Computed values

* tetragonal zirconia, at 7.5 GPa: PBEsol (remark: without LO-TO splitting) highest optical phonon frequency at Γ 676 cm⁻¹ [experiment: ZrO2 (tetragonal, P42/nmc) at ambient pressure: highest zone-centre phonon = 648 cm⁻¹ (powder, Raman spectroscopy)]
* Bi₂Ga₂Al₂O₉ in Pbam: PBEsol a-axis length 7.817 Å, b lattice parameter 8.221 Å, cell length c 5.774 Å, crystallographic density D_x 6.761 g/cc, mean NN distance 1.898 Å